Computed values

In experiments on Ti2AlN (P63/mmc), the shear modulus is 120 GPa (211 MAX phase) and the Young's modulus is 277 GPa (211 MAX phase).
Task: estimate the GGA-PBEsol result for Ti₂AlN (space group P6₃/mmc).
Answer: density of states at the Fermi energy 0.496 states/eV per atom, isotropic shear modulus μ (Hill approximation) 126.1 GPa, Young's modulus (Voigt–Reuss–Hill average) 301.8 GPa, c11 330.3 GPa, c12 74.29 GPa and c13 94.74 GPa

Task: estimate the SCAN result for hafnium titanate (HfTiO₄) (space group I4̄m2) (+1.5% biaxial strain in the (110) plane, other dimensions held).
Answer: electron band mass 0.86 mₑ

Measurements on GeTe (Fm-3m) find a volume of 26.81 Å³/atom (diffraction).
Q: What does revPBE give for cubic germanium telluride?
A: The average volume per atom is 27.8 Å^3/atom.

Q: What does r²SCAN give for WFe2B3 (space group C2/m) (remark: doubtful: it includes the strain energy of another functional's geometry)?
A: The formation enthalpy is -0.23 eV/atom.

Task: estimate the GGA-PBE result for ZrTiSi₂ (space group P2₁/m) (+0.5% biaxial strain in the (010) plane).
Answer: cell parameter a 5.209 Å, unit cell dimension b 3.709 Å, lattice parameter c 6.845 Å, density 4.904 g/cm3, avg. NN distance r_NN 2.553 Å and minimum first-shell coordination distance d_min of Si 2.429 Å

Task: estimate the GGA-PBE result for CdHgSe₂ (space group P4̄m2) (-4.5% biaxial strain in the (001) plane, other dimensions held).
Answer: avg. NN distance r_NN 2.614 Å, minimum first-shell coordination distance d_min of Se 2.608 Å and d_max from Se to its first coordination shell 2.632 Å

Task: estimate the GGA-PBEsol result for InBNSb (space group P3m1) (+1.5% biaxial strain in the (11-20) plane, other dimensions held).
Answer: avg. NN distance r_NN 1.904 Å, minimum first-shell coordination distance d_min of Sb 2.317 Å and d_max from Sb to its first coordination shell 2.317 Å

Q: What does PET-OMat-S (machine-learned potential) give for Cr₃Fe₃Sn₂ (space group P6̄m2)?
A: The isotropic shear modulus μ (Hill approximation) is 59.15 GPa, the Young's modulus (Voigt–Reuss–Hill average) is 152.3 GPa, the c11 is 183.4 GPa, the c12 is 94.45 GPa, the c13 is 66.90 GPa and the c33 is 254.4 GPa.

Task: estimate the PBE+U result for AgV₆O₁₅F (space group Amm2).
Answer: largest local magnetic moment (spin contribution) 0.380 Bohr magnetons

Task: estimate the DFT-LDA result for Ti2Nb2VN5 (space group R3m) (+0.5% biaxial strain in the (0001) plane).
Answer: average volume per atom 9.5 Å^3/atom

Q: What does GGA-PBEsol give for GeSiO₄ (space group P2₁/c) (+0.75% uniaxial strain along [001])?
A: The electron band mass is 0.35 mₑ.

Q: What does GGA-PBEsol give for MgSO (space group R3m) (-0.8% biaxial strain in the (0001) plane)?
A: The ε_⊥ (normal to the (0001) plane) is 0.341 %.

Task: estimate the GGA-PBEsol result for Nb₂AsP (space group Imm2) (+2% biaxial strain in the (100) plane, other dimensions held).
Answer: theoretical energy gap 0.00 eV

Task: estimate the GGA-PBE result for Fe2Au3Ni3 (space group P-4m2).
Answer: average volume per atom 14.0 Å^3/atom

When ZrSiS (P4/nmm) is measured, the volume is 16.95 Å³/atom (diffraction).
Q: What does PET-OMat-S (machine-learned potential) give for zirconium silicon sulfide (ZrSiS) (space group P4/nmm)?
A: The average volume per atom is 17.1 Å^3/atom.

Q: What does GGA-PBE give for Sr₂RhO₂S₂ (space group I4/mmm)?
A: The net spin moment is 0.15 μB/atom.

As measured, NiSi (Pnma) has a band gap of 0 eV (metallic, no gap).
Q: What does optB88-vdW give for MnP-type NiSi (space group Pnma)?
A: The theoretical energy gap is 0.00 eV.

Task: estimate the GGA-PBE result for Zn2SeTe (space group P3m1).
Answer: hole effective mass m_h* harmonically averaged over directions 0.196 mₑ, isotropic shear modulus μ (Hill approximation) 23.44 GPa, Young's modulus (Voigt–Reuss–Hill average) 60.49 GPa, c11 81.09 GPa and c12 34.90 GPa

Q: What does rev-vdW-DF2 give for In3GaSe4 (space group P3m1) (+0.5% biaxial strain in the (0001) plane)?
A: The average volume per atom is 28.9 Å^3/atom.

As measured, Al8C3N4 (R-3m) at ambient pressure has a volume of 10.93 Å³/atom (diffraction).
Q: What does GGA-PBEsol give for Al8C3N4 (space group R-3m) (at 10 GPa)?
A: The average volume per atom is 10.5 Å^3/atom.

Measurements on Na4NiTeO6 (P-1) find a volume of 11.50 Å³/atom (293 K, diffraction).
Task: estimate the PBE+U result for Na₄NiTeO₆ (space group P1̄).
Answer: average volume per atom 11.9 Å^3/atom

Task: estimate the LDA (VWN) result for Co₂Pd (space group P3̄m1) (-2% biaxial strain in the (0001) plane).
Answer: net spin moment 1.20 μB/atom

Q: What does r²SCAN give for YScBN₃ (space group C2/m) (remark: doubtful)?
A: The electron band mass is 0.30 mₑ.

Task: estimate the PBE+D3(BJ) result for Au2WS4 (space group P-42m) (+1.5% uniaxial strain along [110]).
Answer: cell parameter a 5.729 Å, lattice parameter c 5.143 Å, density 6.948 g/cm3, avg. NN distance r_NN 2.328 Å, minimum first-shell coordination distance d_min of W 2.270 Å and d_max from W to its first coordination shell 2.271 Å

Q: What does WC give for MoSi (space group P213)?
A: The electronic density of states near the Fermi level (within about 0.2 eV) is 0.675 states/eV per atom.

Task: estimate the GGA-PBEsol result for KBiHf₂O₆ (space group Amm2) (at 15 GPa).
Answer: average volume per atom 12.8 Å^3/atom

Task: estimate the PET-OMat-S (machine-learned potential) result for Zr₃VC₄ (space group Pm3̄m).
Answer: bulk elastic modulus 226 GPa

Q: What does GGA-PBE give for PtNi₇Si₈ (space group Cm) (+3% uniaxial strain along [010])?
A: The average volume per atom is 12.7 Å^3/atom.

Q: What does PBE0@PBE give for strontium magnesium fluoride (SrMgF₄) (space group Cmc2₁) (+2% biaxial strain in the (001) plane)?
A: The theoretical energy gap is 9.51 eV.

Q: What does PET-OMat-S (machine-learned potential) give for Al2NP (space group P3m1) (+1.2% biaxial strain in the (0001) plane)?
A: The average volume per atom is 15.5 Å^3/atom.

Task: estimate the GGA-PBE result for Hg₂SSe (space group P3m1) (-1.2% biaxial strain in the (0001) plane).
Answer: ε_⊥ (normal to the (0001) plane) 0.987 %

Task: estimate the r²SCAN result for RhCu₂Al₆ (space group C2/m) (at 10 GPa) (remark: doubtful).
Answer: electronic density of states near the Fermi level (within about 0.2 eV) 0.253 states/eV per atom